Computed values

- Au2ZnIn3 (space group Pn-3m, No. 224): hybrid DFT (HSE06) volume 22 Å³/atom
- Li2MoF6 (space group P312, No. 149), -1.5% (0001) biaxial strain: WC volume 11 Å³/atom; vs experimental value: unstrained Li2MoF6 (P42/mnm): volume = 11.21 Å³/atom (diffraction)
- ordered InSb0.5As0.5 (space group P-6m2, No. 187): PET-MAD-S 1.6 (machine-learned potential) volume 26 Å³/atom
- Bi2RuCoO6 (space group C2/m, No. 12): MACE-MPA-0 (machine-learned potential) volume 13 Å³/atom
- BePbPSb (space group Cc, No. 9): hybrid DFT (HSE06) volume 24 Å³/atom
- α-Sn (space group Fd-3m, No. 227): GFN1-xTB (tight binding) volume 34 Å³/atom; vs experimental value: volume = 34.19 Å³/atom (diffraction)
- CoPS (space group Pmn21, No. 31): DFT (PBEsol) volume 13 Å³/atom
- Hf3ZrSb4O2 (space group Amm2, No. 38): DFT (r2SCAN) volume 33 Å³/atom
- CdTa2O6 (space group C2/m): vdW-DF-C09 volume 13 Å³/atom
- Na2UBr6 (space group Fm-3m, No. 225): PET-OMat-S (machine-learned potential) volume 36 Å³/atom; vs experimental value: Na2UBr6 (P-3m1): volume = 33.07 Å³/atom (diffraction)
- Hf5Mn4Co (space group P4/mmm, No. 123): hybrid DFT (HSE06) (remark: doubtful: it relaxed to a cell whose proportions differ from the given one's by over 8%) volume 18 Å³/atom
- Ge5SnS5Se (space group P3m1, No. 156), at 6 GPa: PET-MAD-S 1.6 (machine-learned potential) volume 19 Å³/atom
- BiInSb2Te6 (space group Imm2, No. 44): DFT (PBEsol) volume 31 Å³/atom
- SnCu2SeS2 (space group C2/m): DFT (PBEsol) volume 19 Å³/atom
- Co2Ga2Se5 (space group P-3m1, No. 164): BEEF-vdW volume 22 Å³/atom
- hcp Ru, [11-20] axis strained uniaxially by +0.75%: OFR2 volume 13 Å³/atom; vs experimental value: unstrained Ru (P63/mmc): volume = 13.57 Å³/atom (diffraction)